Formula & Symmetry & System & Theory & Remark & VBM depth below vacuum [eV] & experimental value \\
\hline
SnSb2Te4 & R-3m & sheet, 2 layers & HSEsol & - & 4.95 & - \\
monoclinic Sn2S3Se & No. 8 & two-dimensional structure, 2 monolayers & rev-vdW-DF2 & doubtful & 6.31 & - \\
rhombohedral AlInO3(11-20) & No. 160 & 11.4 Å thick & LDA & - & 6.72 & - \\
trigonal AlGaInAs3(11-20) & No. 156 & 10.4 Å thick & PBE & - & 5.03 & - \\
α-germanium selenide & - & two-dimensional structure, 2 monolayers & r2SCAN & - & 4.70 & GeSe (orthorhombic layered, Pnma): ionisation energy 5.48 eV (XPS) \\
quartz-type germanium dioxide(0001) & - & 15.2 Å thick & HSE06@PBE & - & 9.76 & - \\
bismuth telluroiodide (BiTeI) & - & two-dimensional structure, with +0.75% equibiaxial strain applied in the sheet plane & PBE & doubtful & 5.70 & - \\
SnO2 & P3221 & (0001) surface, 10.4 Å film & HSE06 & - & 8.51 & SnO2 (P42/mnm): ionisation energy 8.6 eV \\
rhombohedral GaBAsSb(11-20) & No. 160 & 7.7 Å thick & HSE06@PBE & - & 5.12 & - \\
ScAgS2 & R3m & (11-20) surface, 3.7 Å film & HSE06 & - & 6.43 & - \\
tetragonal AgInTe2(100) & No. 113 & 11.0 Å thick & r2SCAN+D3(BJ) & - & 5.32 & - \\
zinc-blende SiGe(110) & - & 7.9 Å film with H-terminated surfaces & r2SCAN & - & 4.70 & - \\
alpha-cadmium sulfate(100) & No. 31 & 13.1 Å thick & PBE+D3(BJ) & - & 7.33 & - \\
orthorhombic CaPbO2(100) & No. 51 & 7.4 Å thick & LAK & - & 3.40 & - \\
wurtzite gallium phosphide(11-20) & No. 186 & 5.7 Å thick & PBE & - & 5.61 & GaP (F-43m): ionisation energy 5.86 eV \\
rhombohedral Ga2TeS & No. 160 & two-dimensional structure, 2 monolayers & HSE06@PBE & doubtful & 5.87 & - \\